Li2BaSrP2 (space group P-3m1) | HSE | calculated smallest direct gap 1.854 eV
Hg2ZnSSe2 (space group Cmc21), using the CdHg2SSe2 cell parameters | HSE | calculated smallest direct gap 0.586 eV
PbNb2O6 (lead metaniobate) (space group C2/m), under biaxial strain of +3% in the (001) plane | r2SCAN+rVV10 | calculated smallest direct gap 2.988 eV
Cd4MgSe5 (space group I-4m2) | r2SCAN+D4 | calculated smallest direct gap 1.367 eV
In2TeS (space group Pmn21), uniaxially strained by +2% along [001], zero transverse strain | mTASK | calculated smallest direct gap 2.124 eV
BiSb3O8 (space group C2) | PBEsol+D3(BJ) | calculated smallest direct gap 2.623 eV
Be4Si3CN8 (space group C2) | HSE | calculated smallest direct gap 4.906 eV
GaPO4 (gallium phosphate) (space group I-4) | GGA-PBEsol | calculated smallest direct gap 5.107 eV; vs experiment: GaPO4 (P3121): band gap = 7.1 eV
TlAgRb2I4 (space group P2/m), using the Rb2KTlI4 cell parameters | DFT-LDA | calculated smallest direct gap 2.556 eV
SrHOI (space group P63mc), external pressure of 6 GPa | GGA-PBEsol | calculated smallest direct gap 3.942 eV
Pt3TeS5 (space group Cm), uniaxial strain ε = -1.5% along [010] | HSE06+D3(BJ) (remark: doubtful: the gap is so narrow that the bands may be crossed or inverted) | calculated smallest direct gap 0.206 eV
Al5InSb6 (space group R3) | DFT-LDA | calculated smallest direct gap 0.841 eV
SnAgCsCl6 (space group P312) | HSE | calculated smallest direct gap 3.506 eV
AlLiCs2Cl6 (space group Fm-3m), external pressure of 1 GPa | PBE0-1/3 | calculated smallest direct gap 6.881 eV
AlGa2BAs4 (space group P3m1), using the Ga2AlBP4 cell parameters | vdW-DF3-opt1 (remark: doubtful: the gap is so narrow that the bands may be crossed or inverted) | calculated smallest direct gap 0.117 eV
Ge2N2O (space group Cmc21), under biaxial strain of +1.6% in the (001) plane | HSE | calculated smallest direct gap 4.334 eV
zinc-blende ZnSe (space group F-43m), uniaxial strain ε = -1.5% along [001] | HSE | calculated smallest direct gap 2.391 eV; vs experiment: ZnSe (F-43m): band gap = 2.7 eV (p-type)
Al5Ga3As8 (space group P3m1) | r²SCAN | calculated smallest direct gap 1.348 eV
InAl3As4 (space group P3m1), on the lattice of InAl3P4 | HSE | calculated smallest direct gap 2.094 eV
Al3PAsSb (space group P3m1), under biaxial strain of +0.8% in the (11-20) plane | WC | calculated smallest direct gap 0.517 eV
GaSc2YN4 (space group Cmmm), -2.4% biaxial strain in (001), no Poisson relaxation | GGA-PBEsol | calculated smallest direct gap 0.253 eV
PtSnS4 (space group Imma) | MS0 | calculated smallest direct gap 1.533 eV
wurtzite boron arsenide (space group P63mc), uniaxial strain ε = -4.5% along [0001] | CAM-B3LYP | calculated smallest direct gap 5.428 eV; vs experiment: unstrained BAs (zinc blende, F-43m): smallest direct gap = 4.12 eV (300 K, spectroscopic ellipsometry)
CdPb3S2Se2 (space group R3m), uniaxial strain ε = -4.5% along [11-20] | HSE | calculated smallest direct gap 1.267 eV | strain energy 5.009 meV per atom | uniaxial tensile stress (negative in compression) -2.170 GPa